Simulation summary

At the DFT (r2SCAN) level, orthorhombic PdSi6 (Cmcm) shows a crystal density of 3.40 g/cm3, an energy above the convex hull of competing phases of 31 meV/atom, a cohesive energy (E_coh) of 4.70 eV per atom and an electronic DOS g(EF) of 0.08 per eV per atom.
According to r²SCAN+U, TiSi2O5 (P1) has a computed Eg (direct) of 0.95 eV.
According to DFT (r2SCAN), tetragonal Na2Rh2Cd2B (I4/mmm) has a magnetic moment per atom of 0.00 μB per atom.
At the DFT (r2SCAN) level, rhombohedral CoIr (R-3m) shows a mean atomic volume of 12.8 A^3/atom.
At the DFT (r2SCAN) level, trigonal CuCoCr3Te6 (P312) shows a mean atomic volume of 22.9 A^3/atom.
At the DFT (PBEsol) level, orthorhombic Fe2CoSi (Cmcm) (remark: the magnetic order is undecided) shows a largest site-resolved magnetic moment of 1.89 μB, a Js of 1.22 T, an absolute value of the spin polarization at EF of 19 % and an energy by which FM order is favored over the best competing order of 4 meV per magnetic atom. As measured, Fe2CoSi (F-43m) has a saturation moment per atom of 1.22 μB (polycrystal, 5 K, SQUID magnetometry at 5 T).
According to r²SCAN+rVV10, trigonal FeSc2TaS6 (P31m) has a crystal density of 4.40 g/cm3, an energy above the convex hull of competing phases of 62 meV/atom, a cohesive energy (E_coh) of 5.55 eV per atom and an electronic DOS g(EF) of 0.13 per eV per atom.
At the DFT (r2SCAN) level, rhombohedral Ti2Mn3Si (R-3m) shows a frequency of the lowest-lying optic mode at the zone centre of 185 cm-1 and a highest zone-centre vibrational wavenumber excluding the longitudinal-optical (LO) shift of 484 cm-1.